Simulation summary

| Crystal | Space group | Case | Method | Calculated minimum direct energy gap [eV] | experiment |
|---|---|---|---|---|---|
| K$_{2}$NiH$_{4}$ | I4/mmm, no. 139 | fixed Rb$_{2}$NiH$_{4}$ cell | HSE06 hybrid DFT | 2.892 | - |
| InGa$_{3}$N$_{4}$ | R3m, no. 160 | - | HSE06 hybrid DFT | 1.706 | InGa3N4 (alloy, P63mc): band gap = 2.55 eV (film, 105 nm, 295 K, optical transmission) |
| NaCl-type gallium(III) nitride | - | +0.75% equibiaxial strain in (110) | r2SCAN meta-GGA | 3.166 | unstrained GaN (2H, P63mc): band gap = 3.39 eV (300 K) |
| C$_{2}$H$_{2}$BClF$_{3}$N | P$\bar{1}$, no. 2 | under an applied pressure of 1 GPa | HSE06+D3(BJ) | 6.362 | - |